[PBEsol] V10AgAu (space group C2/m) (remark: without LO-TO splitting): highest phonon wavenumber at q = 0 (without LO–TO splitting) = 326 cm⁻¹
[PBEsol] Ga2B4As3Sb3 (space group P3m1): volume = 19 Å^3/atom
[GLLB-SC] Cd2HgZnS4 (space group Pmm2): effective mass of electrons = 0.14 m_0
[r2SCAN+rVV10] L12 CoPt3, (001) biaxial strain, ε = -3%: magnetic moment = 0.7 μB/atom [measured: unstrained Co0.25Pt0.75 (Pm-3m): saturation moment per atom 0.61 μB]